Simulation summary

At the r²SCAN+rVV10 level, Rb2Tm2PuS6 [C2/m] shows a cell volume per atom of 29 Å3/atom.
According to r²SCAN, Mg₂CuGa₈ [P4/mmm, tetragonal] has a cell volume per atom of 17 Å3/atom.
At the r²SCAN+rVV10 level, RbK₂AgBr₄ [Cmcm, orthorhombic] shows a cell volume per atom of 34 Å3/atom.
According to r²SCAN+rVV10, C₂₄H₂₀FeN₁₀O₂ [P1̄, triclinic] has a cell volume per atom of 10 Å3/atom.
At the r²SCAN+rVV10 level, Pb₆Bi₂Se₂S₇ [R3̄m, rhombohedral] shows a cell volume per atom of 27 Å3/atom.
At the r²SCAN+rVV10 level, RbAg₂YCl₆ [R3, rhombohedral] shows a cell volume per atom of 27 Å3/atom.
According to r²SCAN+rVV10, C2H8CdN4O8Re2S2 [P21/c] has a cell volume per atom of 12 Å3/atom. When it is measured, the volume is 13.05 Å³/atom (292 K, diffraction).
According to r²SCAN, Ba2Pt6GaSi [R-3m] has a cell volume per atom of 21 Å3/atom.
At the r²SCAN level, Sr2PtGa10 [I4/mmm] shows a cell volume per atom of 20 Å3/atom.
At the r²SCAN level, BaMgIrGa2 [P4/mmm] shows a cell volume per atom of 24 Å3/atom.
At the r²SCAN+rVV10 level, C16H14BaO8 [C2/c] shows a cell volume per atom of 10 Å3/atom.
According to r²SCAN, Ir₅Al [Cmmm, orthorhombic] has a cell volume per atom of 14 Å3/atom.